DFT results

silver thiophosphate (Ag3PS4) in Pmn21; r2SCAN meta-GGA; computed min. direct gap: 1.513 eV; vs measured: optical gap 2.43 eV (at room temperature, by diffuse reflectance)